Simulation summary

Within PBE+D3, In₃P₂As in #20 (remark: doubtful: it includes the strain energy of another functional's geometry) is found to have a heat of formation of -0.24 eV atom⁻¹. Within PET-OMat-S (machine-learned potential), IrNi₃GeSi₃ in #6 is found to have a GH of 67.01 GPa, a Young's modulus (Voigt–Reuss–Hill average) of 177.0 GPa, a Poisson's ratio (Voigt–Reuss–Hill average) of 0.321, an aggregate compressional wave velocity VP of 5.547 km/s, a vt (polycrystal) of 2.850 km/s and a Debye temperature ΘD from the average sound velocity of 401.9 K. Within RPBE, KNaI₂ in #166 is found to have a lowest zone-center optical phonon frequency (negative if imaginary) of 39.08 cm-1. Within GGA-PBEsol, iron tetraboride in #58 (biaxial ε∥ = -1.6%, (100) plane) is found to have a cell parameter a of 4.533 angstrom, a lattice parameter b of 5.181 angstrom, a c of 2.942 angstrom, a volumetric mass density of 4.762 g cm⁻³, an average nearest-neighbor distance of 1.746 angstrom and a shortest Fe–X distance (X in the first shell) of 1.981 angstrom. In experiments on FeB4 (orthorhombic Pnnm), a = 4.579, b = 5.298, c = 2.999 Å (single crystal X-ray diffraction, on the paper's own axes). Within GGA-PBE, SnSiO₄ in #14 is found to have a cell volume per atom of 10.1 Å³/atom. orthorhombic osmium diboride (at 8 gigapascals) was studied in LDA, where its mean density of states in a window of roughly ±0.2 eV centred on EF equals 0.205 states/eV per atom. Within GGA-PBEsol, In₂GaP₂Bi in #156 (biaxial ε∥ = -1.5%, (0001) plane) is found to have a cell volume per atom of 26.7 Å³/atom. In₃P₂Sb in #156 (biaxial ε∥ = -2%, (0001) plane) was studied in GGA-PBEsol, where its strain energy equals 9.334 meV per atom and its mean in-plane normal stress in the tension-positive convention equals -2.475 GPa. Zn₅Se₂Te₃ in #160 (biaxial ε∥ = -1%, (101̄0) plane) was studied in GGA-PBE, where its theoretical smallest valence-to-conduction band gap at the same k-point equals 0.515 eV. Within LDA, rock-salt lithium chloride (biaxial ε∥ = -2%, (001) plane) is found to have an electron effective mass m* of 0.47 m_0. Within GGA-PBEsol, SnSiC₂ in #156 is found to have a hole effective mass mh* harmonically averaged over directions of 0.468 m_0, a GH of 116.4 GPa, a Young's modulus (Voigt–Reuss–Hill average) of 284.2 GPa, an elastic constant C11 of 334.4 GPa and an elastic constant C12 of 95.85 GPa. Within MACE-MPA-0 (machine-learned potential), Hf2NbO6 in P-3m1 (-1.5% biaxial strain in the (0001) plane) is found to have a strain energy of 3.997 meV per atom and a mean in-plane normal stress in the tension-positive convention of -3.902 GPa. SnGe₃Si₂N₈ in #6 (biaxial ε∥ = +0.8%, (001) plane) was studied in GGA-PBEsol, where its cell parameter a equals 8.007 angstrom, its lattice parameter b equals 3.102 angstrom, its c equals 8.056 angstrom, its volumetric mass density equals 4.819 g cm⁻³, its average nearest-neighbor distance equals 1.804 angstrom and its shortest Si–X distance (X in the first shell) equals 1.744 angstrom. TaTiV₂O₈ in #8 was studied in GGA-PBE (remark: doubtful: it includes the strain energy of another functional's geometry), where its heat of formation equals -2.70 eV atom⁻¹. Within SevenNet-l3i5 (machine-learned potential), W₂MoO₉ in #164 (under uniaxial strain of +3% in the [0001] direction) is found to have a strain energy of 6.497 meV per atom and a uniaxial stress (+ tensile, − compressive) of 4.956 GPa. AlB3As4 in Pmm2 (at 1 GPa) was studied in PBE+D3(BJ) (remark: doubtful), where its mean density of states in a window of roughly ±0.2 eV centred on EF equals 0.073 states/eV per atom. Hf₃TiVN₅ in #44 (under uniaxial strain of +1% in the [010] direction) was studied in GGA-PBE (remark: doubtful), where its cell parameter a equals 3.127 angstrom, its lattice parameter b equals 4.468 angstrom, its c equals 15.57 angstrom, its volumetric mass density equals 10.75 g cm⁻³, its average nearest-neighbor distance equals 2.190 angstrom and its shortest Hf–X distance (X in the first shell) equals 2.178 angstrom. Within revTPSS, Li₂PbTeO₆ in #146 is found to have an electron effective mass m* of 0.44 m_0. Cu2ScGaO4 in P-3m1 was studied in SevenNet-l3i5 (machine-learned potential), where its GH equals 47.21 GPa, its Young's modulus (Voigt–Reuss–Hill average) equals 127.8 GPa, its elastic constant C11 equals 191.4 GPa, its elastic constant C12 equals 82.43 GPa, its elastic constant C13 equals 106.7 GPa and its elastic constant C33 equals 432.1 GPa. Within GGA-PBEsol, MgZnO₂ in #156 (under uniaxial strain of -3% in the [0001] direction) is found to have an average transverse strain of 1.003 %. Within GFN1-xTB (tight binding), Ga₆InAlN₈ in #111 (biaxial ε∥ = +1%, (001) plane) is found to have a cell volume per atom of 13.4 Å³/atom. A sheet of In3GaSe3S (-0.75% biaxial strain in its plane) was studied in LDA, where its theoretical smallest valence-to-conduction band gap at the same k-point equals 1.762 eV. Within r²SCAN+D3(BJ), 2H-niobium diselenide in #194 (biaxial ε∥ = +1%, (0001) plane) is found to have a cell volume per atom of 22.0 Å³/atom. Experiment gives unstrained NbSe2 (P63/mmc) a volume of 21.44 Å³/atom (diffraction). GeBi₂I₂ in #166 (biaxial ε∥ = -2.4%, (0001) plane) was studied in PBE+D3(BJ), where its strain energy equals 8.969 meV per atom and its mean in-plane normal stress in the tension-positive convention equals -1.805 GPa. Within PET-MAD-S 1.6 (machine-learned potential), zinc sulphide in #186 is found to have a cell volume per atom of 19.6 Å³/atom. Measurements on it find a volume of 19.78 Å³/atom (16-layer polytype, diffraction). Within PW91, TiNb3Co4 in P4/mmm (+2% biaxial strain in the (001) plane) is found to have a mean density of states in a window of roughly ±0.2 eV centred on EF of 1.098 states/eV per atom, a spin polarization ratio near the Fermi energy of 19.28 % and a largest local spin magnetic moment μ_spin of 1.258 μ_B. Within GGA-PBEsol, TiW in #65 (under uniaxial strain of +1.5% in the [010] direction) is found to have a cell volume per atom of 15.7 Å³/atom. Cd2SnSe2Te in Imm2 was studied in PET-OMat-S (machine-learned potential), where its heat of formation equals -0.40 eV atom⁻¹. Within GGA-PBE, GeSn₃O₈ in #115 is found to have a GH of 50.73 GPa, a Young's modulus (Voigt–Reuss–Hill average) of 136.1 GPa, a Poisson's ratio (Voigt–Reuss–Hill average) of 0.342, an aggregate compressional wave velocity VP of 6.055 km/s and a vt (polycrystal) of 2.969 km/s. Within GGA-PBE, TlAl2P3 in I-4m2 is found to have a bulk modulus of 70 GPa. zinc metastannate in #161 (biaxial ε∥ = -3.6%, (0001) plane) was studied in rev-vdW-DF2, where its cell volume per atom equals 11.3 Å³/atom. Within GGA-PBE, hübnerite (manganese tungstate) is found to have a largest local spin magnetic moment μ_spin of 4.405 μ_B. Experiment gives it an ordered moment of 4.5 μB (wolframite, monoclinic P2/c, for Mn, 9 K, neutron diffraction).